Computed values

r²SCAN gives VWRh6 (P-6m2) an unscreened Drude plasma energy of 4.77 eV, a lowest unscreened intraband plasma energy over electric-field directions of 4.64 eV, a lowest-energy plasmon of 9.99 eV, a solar absorptivity of the opaque material of 33 %, a luminous transmittance of a 10 nm thick film of 6 % and a bandwidth of hyperbolic dispersion of 0.00 eV. r²SCAN gives ScAu2Al (P63/mmc) an unscreened Drude plasma energy of 4.05 eV, a lowest unscreened intraband plasma energy over electric-field directions of 3.25 eV, a lowest-energy plasmon of 12.10 eV, a solar absorptivity of the opaque material of 46 %, a luminous transmittance of a 10 nm thick film of 32 % and a bandwidth of hyperbolic dispersion of 0.00 eV. r²SCAN predicts that Sr3Pt7B2 (R-3m) has an unscreened Drude plasma energy of 3.12 eV, a lowest unscreened intraband plasma energy over electric-field directions of 2.47 eV, a lowest-energy plasmon of 22.16 eV, a −ε′/ε″ (633 nm) of 0.45, a solar absorptivity of the opaque material of 40 % and a luminous transmittance of a 10 nm thick film of 31 %. r²SCAN gives Ga5InMg6 (Immm) an unscreened Drude plasma energy of 9.02 eV, a lowest unscreened intraband plasma energy over electric-field directions of 8.34 eV, a lowest-energy plasmon of 12.85 eV, a −ε′/ε″ (633 nm) of 0.55, a solar absorptivity of the opaque material of 17 % and a luminous transmittance of a 10 nm thick film of 17 %. r²SCAN gives Ni2CoAl (F-43m) an unscreened Drude plasma energy of 6.54 eV, a lowest-energy plasmon of 16.37 eV, a −ε′/ε″ (633 nm) of 0.69, a solar absorptivity of the opaque material of 35 %, a luminous transmittance of a 10 nm thick film of 31 % and an average interband contribution to Im(ε) in the 800–2500 nm range of 14. r²SCAN predicts that ZnCo2 (I4/mmm) has an unscreened Drude plasma energy of 7.24 eV, a lowest unscreened intraband plasma energy over electric-field directions of 7.04 eV, a lowest-energy plasmon of 14.84 eV, a −ε′/ε″ (633 nm) of 0.30, a solar absorptivity of the opaque material of 32 % and a luminous transmittance of a 10 nm thick film of 28 %. r²SCAN predicts that GaIrMnCr (F-43m) has an unscreened Drude plasma energy of 4.09 eV, a lowest-energy plasmon of 16.15 eV, a solar absorptivity of the opaque material of 51 %, a luminous transmittance of a 10 nm thick film of 24 % and an average interband contribution to Im(ε) in the 800–2500 nm range of 15. r²SCAN predicts that AlAu6Sc5 (Immm) has an unscreened Drude plasma energy of 3.66 eV, a lowest unscreened intraband plasma energy over electric-field directions of 3.10 eV, a lowest-energy plasmon of 12.14 eV, a −ε′/ε″ (633 nm) of 0.25, a solar absorptivity of the opaque material of 41 % and a luminous transmittance of a 10 nm thick film of 42 %. r²SCAN predicts that Cu5S4 (I-42m) has an unscreened Drude plasma energy of 4.03 eV, a lowest unscreened intraband plasma energy over electric-field directions of 3.80 eV, a lowest-energy plasmon of 2.11 eV, a transparency window width above the plasmon energy of 0.23 eV, a −ε′/ε″ (633 nm) of 1.7 and a solar absorptivity of the opaque material of 41 %. r²SCAN predicts that Ag9Hf (C2/m) has an unscreened Drude plasma energy of 4.52 eV, a lowest unscreened intraband plasma energy over electric-field directions of 3.95 eV, a lowest-energy plasmon of 8.91 eV, a −ε′/ε″ (633 nm) of 0.43, a solar absorptivity of the opaque material of 34 % and a luminous transmittance of a 10 nm thick film of 23 %. r²SCAN predicts that Ni2Co3Y (P6/mmm) has an unscreened Drude plasma energy of 4.39 eV, a lowest unscreened intraband plasma energy over electric-field directions of 4.25 eV, a lowest-energy plasmon of 8.73 eV, a −ε′/ε″ (633 nm) of 0.26, a solar absorptivity of the opaque material of 35 % and a luminous transmittance of a 10 nm thick film of 20 %. r²SCAN predicts that In2AuPdSr (P4/nmm) has an unscreened Drude plasma energy of 4.89 eV, a lowest unscreened intraband plasma energy over electric-field directions of 3.65 eV, a lowest-energy plasmon of 10.77 eV, a −ε′/ε″ (633 nm) of 0.97, a solar absorptivity of the opaque material of 30 % and a luminous transmittance of a 10 nm thick film of 36 %. r²SCAN predicts that Ba2AuIn3Al4 (P-4m2) has an unscreened Drude plasma energy of 4.00 eV, a lowest unscreened intraband plasma energy over electric-field directions of 2.47 eV, a lowest-energy plasmon of 11.23 eV, a −ε′/ε″ (633 nm) of 0.04, a solar absorptivity of the opaque material of 40 % and a luminous transmittance of a 10 nm thick film of 18 %. r²SCAN predicts that NiCoMn2 (P4/mmm) has an unscreened Drude plasma energy of 4.03 eV, a lowest unscreened intraband plasma energy over electric-field directions of 3.92 eV, a lowest-energy plasmon of 15.28 eV, a solar absorptivity of the opaque material of 46 %, a luminous transmittance of a 10 nm thick film of 26 % and a bandwidth of hyperbolic dispersion of 0.00 eV. r²SCAN gives CuAg5 (P4/mmm) an unscreened Drude plasma energy of 8.90 eV, a lowest unscreened intraband plasma energy over electric-field directions of 8.79 eV, a −ε′/ε″ (633 nm) of 11, a solar absorptivity of the opaque material of 11 %, a luminous transmittance of a 10 nm thick film of 59 % and a bandwidth of hyperbolic dispersion of 0.00 eV. r²SCAN predicts that Ga4Ag3Mg2 (C2/m) has an unscreened Drude plasma energy of 6.72 eV, a lowest unscreened intraband plasma energy over electric-field directions of 5.77 eV, a lowest-energy plasmon of 12.62 eV, a −ε′/ε″ (633 nm) of 1.2, a solar absorptivity of the opaque material of 20 % and a luminous transmittance of a 10 nm thick film of 18 %. r²SCAN predicts that IrRh2Ta (P4/mmm) has an unscreened Drude plasma energy of 5.54 eV, a lowest unscreened intraband plasma energy over electric-field directions of 5.46 eV, a lowest-energy plasmon of 9.91 eV, a solar absorptivity of the opaque material of 40 %, a luminous transmittance of a 10 nm thick film of 9 % and a bandwidth of hyperbolic dispersion of 0.00 eV. r²SCAN gives GaAuSi (C2/m) an unscreened Drude plasma energy of 5.20 eV, a lowest unscreened intraband plasma energy over electric-field directions of 4.21 eV, a lowest-energy plasmon of 13.33 eV, a −ε′/ε″ (633 nm) of 0.10, a solar absorptivity of the opaque material of 38 % and a luminous transmittance of a 10 nm thick film of 17 %. r²SCAN predicts that CaRh3Si7 (R-3c) has an unscreened Drude plasma energy of 2.73 eV, a lowest unscreened intraband plasma energy over electric-field directions of 2.32 eV, a lowest-energy plasmon of 19.03 eV, a solar absorptivity of the opaque material of 52 %, a luminous transmittance of a 10 nm thick film of 27 % and a bandwidth of hyperbolic dispersion of 0.00 eV. r²SCAN gives Be13Tm (Fm-3c) an unscreened Drude plasma energy of 4.25 eV, a lowest-energy plasmon of 17.88 eV, a solar absorptivity of the opaque material of 46 %, a luminous transmittance of a 10 nm thick film of 27 % and an average interband contribution to Im(ε) in the 800–2500 nm range of 18. r²SCAN gives MoNb5Ta2 (I4/mmm) an unscreened Drude plasma energy of 7.36 eV, a lowest unscreened intraband plasma energy over electric-field directions of 6.76 eV, a lowest-energy plasmon of 11.47 eV, a −ε′/ε″ (633 nm) of 0.09, a solar absorptivity of the opaque material of 32 % and a luminous transmittance of a 10 nm thick film of 21 %. r²SCAN gives NiSi (nickel monosilicide) (Pmmn) an unscreened Drude plasma energy of 5.11 eV, a lowest unscreened intraband plasma energy over electric-field directions of 4.85 eV, a lowest-energy plasmon of 21.47 eV, a solar absorptivity of the opaque material of 46 %, a luminous transmittance of a 10 nm thick film of 23 % and a bandwidth of hyperbolic dispersion of 0.00 eV. As measured, NiSi (Pnma) has a plasma energy of 3.8 eV (Drude fit to optical constants). r²SCAN gives WYB3 (P2_1/m) an unscreened Drude plasma energy of 3.71 eV, a lowest unscreened intraband plasma energy over electric-field directions of 3.45 eV, a lowest-energy plasmon of 20.01 eV, a solar absorptivity of the opaque material of 47 %, a luminous transmittance of a 10 nm thick film of 28 % and a bandwidth of hyperbolic dispersion of 0.00 eV. r²SCAN predicts that PdY3Ge3 (C2/m) has an unscreened Drude plasma energy of 2.48 eV, a lowest unscreened intraband plasma energy over electric-field directions of 2.20 eV, a lowest-energy plasmon of 14.87 eV, a solar absorptivity of the opaque material of 52 %, a luminous transmittance of a 10 nm thick film of 30 % and a bandwidth of hyperbolic dispersion of 0.00 eV. r²SCAN gives NiLuP (P6_3/mmc) an unscreened Drude plasma energy of 3.94 eV, a lowest unscreened intraband plasma energy over electric-field directions of 3.69 eV, a lowest-energy plasmon of 17.63 eV, a solar absorptivity of the opaque material of 53 %, a luminous transmittance of a 10 nm thick film of 37 % and a bandwidth of hyperbolic dispersion of 0.00 eV. r2SCAN+rVV10 gives PtTe2 (platinum ditelluride) (P6_3mc) an unscreened Drude plasma energy of 2.32 eV, a lowest-energy plasmon of 18.86 eV, a solar absorptivity of the opaque material of 46 %, a luminous transmittance of a 10 nm thick film of 21 %, a bandwidth of hyperbolic dispersion of 0.00 eV and an average interband contribution to Im(ε) in the 800–2500 nm range of 25. As measured, PtTe2 (P-3m1) has a plasma energy of 3.43 eV (in the basal plane, at 10 K, from infrared reflectivity, on a single crystal). r²SCAN predicts that PdHf2Si2 (Immm) has an unscreened Drude plasma energy of 4.52 eV, a lowest unscreened intraband plasma energy over electric-field directions of 3.79 eV, a lowest-energy plasmon of 18.65 eV, a solar absorptivity of the opaque material of 48 %, a luminous transmittance of a 10 nm thick film of 31 % and a bandwidth of hyperbolic dispersion of 0.00 eV. r²SCAN predicts that InAu3Y4 (P4/mmm) has an unscreened Drude plasma energy of 3.99 eV, a lowest unscreened intraband plasma energy over electric-field directions of 3.77 eV, a lowest-energy plasmon of 12.00 eV, a −ε′/ε″ (633 nm) of 0.06, a solar absorptivity of the opaque material of 44 % and a luminous transmittance of a 10 nm thick film of 39 %. r²SCAN gives GaZn2Pd4Hf (P4/mmm) an unscreened Drude plasma energy of 5.68 eV, a lowest unscreened intraband plasma energy over electric-field directions of 4.40 eV, a lowest-energy plasmon of 13.06 eV, a solar absorptivity of the opaque material of 41 %, a luminous transmittance of a 10 nm thick film of 35 % and a bandwidth of hyperbolic dispersion of 0.00 eV. r²SCAN predicts that AgPt (Pmmn) has an unscreened Drude plasma energy of 7.25 eV, a lowest unscreened intraband plasma energy over electric-field directions of 5.90 eV, a −ε′/ε″ (633 nm) of 0.70, a solar absorptivity of the opaque material of 30 %, a luminous transmittance of a 10 nm thick film of 32 % and a bandwidth of hyperbolic dispersion of 0.00 eV. r²SCAN predicts that Zr2Se (P63/mmc) has an unscreened Drude plasma energy of 1.85 eV, a lowest unscreened intraband plasma energy over electric-field directions of 1.53 eV, a lowest-energy plasmon of 9.19 eV, a solar absorptivity of the opaque material of 52 %, a luminous transmittance of a 10 nm thick film of 23 % and a bandwidth of hyperbolic dispersion of 0.00 eV. r²SCAN predicts that Ti5Ge3 (P6_3/mcm) has an unscreened Drude plasma energy of 2.40 eV, a lowest unscreened intraband plasma energy over electric-field directions of 2.08 eV, a lowest-energy plasmon of 18.57 eV, a solar absorptivity of the opaque material of 46 %, a luminous transmittance of a 10 nm thick film of 25 % and a bandwidth of hyperbolic dispersion of 0.00 eV.